First-principles data

BaSrPt2Sn6 in #38
functional: r²SCAN+SOC
cell volume per atom: 26.7 Å³/atom

Zn2GePbAs4 in I-42m
functional: MACE-MPA-0 (machine-learned potential)
cell volume per atom: 25.4 Å³/atom

Fe2Co in #139
functional: MEAM (force field)
cell volume per atom: 11.6 Å³/atom

Cd4Hg2SeSTe4 in #21
functional: GAM
cell volume per atom: 35.5 Å³/atom

PbMgSe2 in P4/mmm, P-1 order with 67% unlike pairs
functional: PET-OMat-S (machine-learned potential)
cell volume per atom: 26.2 Å³/atom

CaFePdSi2 in #119
functional: DFT (r2SCAN)
cell volume per atom: 16.2 Å³/atom

Bi3Sb2Te2 in #12
functional: DFT (PBEsol)
cell volume per atom: 33.9 Å³/atom

CdN6 in #14
functional: PET-OMat-S+D3(BJ) (machine-learned potential)
cell volume per atom: 15.3 Å³/atom

Sc2CuAl3 in #156
functional: DFT (r2SCAN)
cell volume per atom: 17.6 Å³/atom

C8H6S2 in #14, -1.5% uniaxial strain along [001]
functional: rVV10
cell volume per atom: 11.4 Å³/atom
experiment: unstrained C8H6S2 (P21/c): volume = 11.85 Å³/atom (173 K, diffraction)

CsCl-type AgLa in #221
functional: PET-MAD-S 1.6 (machine-learned potential)
cell volume per atom: 27.3 Å³/atom
experiment: volume = 26.58 Å³/atom (diffraction)

Rb2PdS2 in #36
functional: DFT (PBEsol)
cell volume per atom: 26.5 Å³/atom